Simulation summary

CHGNet 0.3.0 (machine-learned potential) run on SrCaSn2O6 (P4/mmm) finished: average volume per atom = 13.7 Å3/atom
PET-OMat-S (machine-learned potential) run on L10 FePd finished: average volume per atom = 13.8 Å3/atom
PBE+D3(BJ) run on BaHg2SnO5 (P3m1) finished: average volume per atom = 15.0 Å3/atom
GGA-PBE run on BN (Fm-3m) finished: average volume per atom = 5.4 Å3/atom [lab value: BN (F-43m): volume = 5.91 Å³/atom (diffraction)]
r²SCAN run on CdF2 (P42/mnm) finished: average volume per atom = 15.4 Å3/atom [lab value: CdF2 (Fm-3m): volume = 13.03 Å³/atom (diffraction)]
PET-OMat-S (machine-learned potential) run on Ta3WMo2 (Amm2) finished: average volume per atom = 17.0 Å3/atom
GGA-PBE run on Ga2AlAs3 (Cm) finished: average volume per atom = 23.7 Å3/atom
GGA-PBEsol run on HfMoN2 (P-3m1) finished: average volume per atom = 10.7 Å3/atom
SevenNet-0 (machine-learned potential) run on Al (Fm-3m), -2.4% biaxial strain in the (110) plane finished: average volume per atom = 16.2 Å3/atom [lab value: unstrained Al (Fm-3m): volume = 16.60 Å³/atom (diffraction)]
GGA-PBEsol run on NbTi2MoN4 (P4/mmm) finished: average volume per atom = 9.8 Å3/atom
GGA-PBE run on Ti5CN4 (R-3m) finished: average volume per atom = 9.7 Å3/atom
MACE-MPA-0 (machine-learned potential) run on Fe2CoNiB4 (Pm) finished: average volume per atom = 7.8 Å3/atom